DFT results

Ni1 Ru1 W2 (P4/mmm, tetragonal) / DFT-PBEsol / theoretical VBM–CBM gap: 0.00 eV
Cu2 Sn1 Te3 (Cc, monoclinic) / N12 / theoretical VBM–CBM gap: 0.00 eV
Ag3 As1 S4 (Pmn2$_{1}$, orthorhombic), shear strain of +2.25% between the [100] and [010] directions / DFT-PBEsol (remark: doubtful: the gap is so narrow that the bands may be inverted) / hole effective mass (harmonic mean over directions): 0.201 m0
Al3 Ga4 N1 P6 (R3m, rhombohedral) / MACE-MPA-0 (machine-learned potential) / ΔH$_{f}$: -0.47 eV per atom
Mg1 O1 (Fm-3m, cubic) / DFT (r2SCAN) / incompressibility: 171 GPa [experiment: bulk modulus 164 GPa]
Co1 Pd1 Si2 Sr2 (P-4m2, tetragonal) / DFT-PBEsol / lowest ω$_{opt}$(Γ) (< 0 if imaginary): 94.09 cm-1
As2S2Se (R3m) / rev-vdW-DF2 / volume per atom: 21.2 Å³/atom
Si1 Ti1 (Cmmm, orthorhombic) / DFT-PBEsol / volume per atom: 14.1 Å³/atom
Hf1 Se3 (P2$_{1}$/m, monoclinic), under uniaxial strain of +1.5% in the [010] direction / mBEEF / theoretical VBM–CBM gap: 0.79 eV [experiment: unstrained Hf1 Se3 (P21/m): band gap 1.02 eV]
beta-KrF$_{2}$ (P4$_{2}$/mnm, tetragonal), at a pressure of 1 GPa / DFT (LDA) / theoretical VBM–CBM gap: 2.90 eV
Al2 Ba3 Ga1 Ir3 Sr3 (Cm, monoclinic) / DFT (r2SCAN) / density of states within about 0.4 eV of the Fermi energy: 0.768 states/eV per atom
Al2 Cr1 Ru3 (Cmmm, orthorhombic) / DFT (LDA) (remark: doubtful) / volume per atom: 12.6 Å³/atom
Cu2 V1 (Immm, orthorhombic) / DFT (r2SCAN) / volume per atom: 12.0 Å³/atom
Fe2 Ga5 In1 Zr8 (I4/mmm, tetragonal) / DFT (r2SCAN) / density of states within about 0.4 eV of the Fermi energy: 0.632 states/eV per atom
Pt7 Zr1 (Fm-3m, cubic), under uniaxial strain of +3% in the [111] direction / DFT-PBEsol / theoretical VBM–CBM gap: 0.00 eV
Br6 In2 Rb1 Y1 (R3, rhombohedral) / SevenNet-l3i5 (machine-learned potential) (remark: without LO-TO splitting) / highest Γ-point phonon frequency: 155 cm-1